{"formula": "C₆H₉N₃S₂", "sg": "P2₁", "case": "biaxially strained by +2.4% in the (001) plane", "xc": "rVV10", "calculated Eg^dir [eV]": 1.803}
{"formula": "Mn₂Fe₂Co₃", "sg": "Cm", "xc": "r²SCAN", "remark": "doubtful", "ΔEf [eV atom⁻¹]": -0.01}
{"formula": "Ag₂ScAlSTe₃", "sg": "P1", "xc": "GGA-PBEsol", "ΔEf [eV atom⁻¹]": -0.55}
{"formula": "Ba₄ZnO₅", "sg": "I4", "xc": "GGA-PBEsol", "ΔEf [eV atom⁻¹]": -2.19}
{"formula": "ordered Ba₀.₅Ca₁.₅Pt₃Cu", "sg": "R3m", "xc": "HSE", "DOS near EF (about ±0.4 eV) [states/eV per atom]": 0.370}
{"formula": "LaCoPb", "sg": "P4/nmm", "xc": "PBEsol+DMFT", "calculated band gap [eV]": 0.00}
{"formula": "ScIn₂Al₂Sb₅", "sg": "R3m", "xc": "N12", "remark": "doubtful: it includes the strain energy of another functional's geometry", "ΔEf [eV atom⁻¹]": -0.04}
{"formula": "Y₃ScGeBiTe₂", "sg": "Pm", "xc": "r²SCAN", "DOS near EF (about ±0.2 eV) [states/eV per atom]": 0.308}
{"formula": "Hf₂NbSe₃Te₃", "sg": "P3m1", "xc": "rev-vdW-DF2", "V/N [Å^3/atom]": 26.0}
{"formula": "Fe6CGe2", "sg": "P-62m", "xc": "HSE", "remark": "doubtful: the cell isn't fully relaxed", "net spin moment [μB/atom]": 2.03}
{"formula": "Ba₃FeTa₂O₉", "sg": "P3̄m1", "case": "biaxially strained by -1.5% in the (0001) plane", "xc": "r²SCAN+rVV10", "remark": "doubtful: the run may have ended in a false, metastable or unconverged electronic or spin state", "DOS near EF (about ±0.4 eV) [states/eV per atom]": 0.166, "degree of spin polarisation around EF [%]": -99.90}
{"formula": "CaSnSb2", "sg": "I-42d", "xc": "PET-OMAD-S (machine-learned potential)", "ΔEf [eV atom⁻¹]": -0.28}
{"formula": "SrRhNiBiSb", "sg": "P4/nmm", "case": "[100]–[001] shear strain: +6.75%", "xc": "MACE-MPA-0 (machine-learned potential)", "total energy per atom referenced to zero strain [meV per atom]": 8.106, "shear stress τ [GPa]": 1.823}
{"formula": "Pd3SnSSe4", "sg": "P3m1", "xc": "rev-vdW-DF2", "ΔEf [eV atom⁻¹]": -0.30}
{"formula": "MgZn₂SSe₂", "sg": "Imm2", "xc": "GGA-PBEsol", "V/N [Å^3/atom]": 22.4}
{"formula": "Hf₂NbMn₃", "sg": "R3̄m", "xc": "optPBE-vdW", "calculated band gap [eV]": 0.00}
{"formula": "PtNiAl2", "sg": "Fm-3m", "xc": "r²SCAN", "a [Å]": 5.946, "density [g/cm³]": 9.726, "mean nearest-neighbour (NN) spacing [Å]": 2.574, "smallest separation between any platinum atom and another atom [Å]": 2.574}
{"formula": "Y3Ni4Ge4", "sg": "Immm", "xc": "MACE-MPA-0 (machine-learned potential)", "ΔEf [eV atom⁻¹]": -0.74}
{"formula": "Pb₄CdS₂Se₃", "sg": "R3m", "xc": "GGA-PBEsol", "V/N [Å^3/atom]": 26.0}
{"formula": "ZrPt₄S₇Se₃", "sg": "P3m1", "case": "biaxially strained by +1.6% in the (0001) plane", "xc": "MN12-SX", "calculated band gap [eV]": 0.37}
{"formula": "Ba₂Bi₂O₇", "sg": "C2/m", "xc": "evGW0@r²SCAN", "calculated band gap [eV]": 3.30}
{"formula": "In₃Y₃RhCuZn", "sg": "P6̄2c", "xc": "MS-B86bl", "DOS near EF (about ±0.4 eV) [states/eV per atom]": 0.566}
{"formula": "TiIrCoCu", "sg": "Pmmm", "xc": "GGA-PBEsol", "DOS near EF (about ±0.2 eV) [states/eV per atom]": 0.709, "average band velocity magnitude at EF [10⁵ m/s]": 2.513, "degree of spin polarisation around EF [%]": -69.13, "maximum spin magnetic moment on a single atom [Bohr magnetons]": 0.703, "magneto-crystalline anisotropy energy per atom (positive values indicate an easy axis) [meV per atom]": 0.017, "magnetocrystalline anisotropy energy density (positive for an easy axis) [MJ/m³]": 0.217}
{"formula": "Au₃AgBi₂In₂", "sg": "Cm", "xc": "MS0", "DOS near EF (about ±0.4 eV) [states/eV per atom]": 0.367}
{"formula": "ilmenite-type ZnSnO₃", "xc": "GGA-PBEsol", "ΔEf [eV atom⁻¹]": -1.61}
{"formula": "HgSnSeTe", "sg": "P6₃mc", "xc": "rev-vdW-DF2", "remark": "doubtful: the gap is so narrow that the bands may be inverted", "directional harmonic mean hole mass ⟨1/mh*⟩⁻¹ [m_0]": 0.316}
{"formula": "PdFe2Te4", "sg": "C2/m", "xc": "r²SCAN", "DOS near EF (about ±0.2 eV) [states/eV per atom]": 0.616, "degree of spin polarisation around EF [%]": 2.93, "maximum spin magnetic moment on a single atom [Bohr magnetons]": 2.798}
{"formula": "TiAlCo₂", "sg": "P4/mmm", "xc": "r²SCAN", "density [g/cm³]": 6.524, "mean nearest-neighbour (NN) spacing [Å]": 2.516, "a [Å]": 4.105, "lattice parameter c [Å]": 2.911, "average nearest-neighbor distance at the 12-coordinate Al site [Å]": 2.645}
{"formula": "C₄H₁₂Si", "sg": "Pnma", "case": "at p = 2 GPa", "xc": "DD-r²SCANH", "calculated Eg^dir [eV]": 9.716}
{"formula": "C₁₂H₈O₄S₄", "sg": "C222₁", "xc": "BLYP+D3", "calculated band gap [eV]": 1.47}
{"formula": "W3GaC2", "sg": "P63/mmc", "xc": "LDA", "remark": "doubtful: it includes the strain energy of another functional's geometry", "ΔEf [eV atom⁻¹]": 0.09}
{"formula": "rhombohedral CuScO₂", "expt.": "optical gap 3.88 eV (3-layer polytype, powder, UV-vis absorption spectra)", "xc": "HSE", "calculated band gap [eV]": 3.63}